Compound & Symmetry & System & Theory & Result & measured \\
\hline
hexagonal BaPdO3 & P6_3mc & - & DFT-LDA & calculated smallest direct gap 1.734 eV & - \\
monoclinic trilead tetraoxide & P2_1/c & keeping the Sn3O4 lattice & HSE06 hybrid DFT & calculated smallest direct gap 2.932 eV & - \\
tetragonal Al5As4Sb & I-4 & - & r2SCAN meta-GGA & calculated smallest direct gap 2.080 eV & - \\
orthorhombic HgMg3Te4 & Amm2 & -1% [001] uniaxial strain & CAM-B3LYP & calculated smallest direct gap 4.214 eV & - \\
CdMg2Se3 & Immm & - & DD-r²SCANH & calculated smallest direct gap 2.089 eV & - \\
ε-indium(II) selenide & - & under biaxial strain of +2.4% in the (0001) plane, other dimensions fixed & HSE06+D3(BJ) & calculated smallest direct gap 0.790 eV & unstrained InSe (P-6m2): band gap = 1.31 eV (4 K, near-band-edge photoluminescence peak) \\
rhombohedral diindium trioxide & R-3 & [11-20], [1-100] shear strain component = +1.5% & evGW0@PBEsol & calculated smallest direct gap 2.487 eV & unstrained In2O3 (Ia-3): band gap = 2.93 eV (single crystal, photoelectron spectroscopy) \\
trigonal AlBN2 & P3m1 & at a pressure of 6 GPa & GLLB-SC & calculated smallest direct gap 7.441 eV & - \\
rhombohedral AgBiSTe & R3m & - & r2SCAN meta-GGA & calculated smallest direct gap 1.478 eV & - \\
orthorhombic MgZnSSe & Pmm2 & +1% (001) biaxial strain & MS0 & calculated smallest direct gap 2.744 eV & - \\
rhombohedral silver tantalate & R-3c & - & DD-r²SCANH & calculated smallest direct gap 3.385 eV & - \\
tetragonal Na2AgPO4 & I-42m & - & HSE06 hybrid DFT & calculated smallest direct gap 4.413 eV & - \\
monoclinic HSbS2 & C2/m & +1.6% (010) biaxial strain & rVV10 & calculated smallest direct gap 1.460 eV & - \\
tetragonal aluminium nitride & P4_2/mnm & -3% [110] uniaxial strain & DD-RSH-CAM & calculated smallest direct gap 6.126 eV & AlN (F-43m): smallest direct gap = 5.93 eV (film, spectroscopic ellipsometry) \\
hexagonal boron nitride & P-6m2 & -4.5% [1-100] uniaxial strain & r²SCAN+rVV10 & calculated smallest direct gap 5.082 eV & BN (hexagonal (layered), P63/mmc): smallest direct gap = 6.42 eV (film, 300 K, photocurrent excitation spectroscopy) \\
MgSn2S2Se & I4/mmm & on the lattice of MgPb2S2Se & HSE06 hybrid DFT & calculated smallest direct gap 1.163 eV; median energy of the optical transitions 3.740 eV & - \\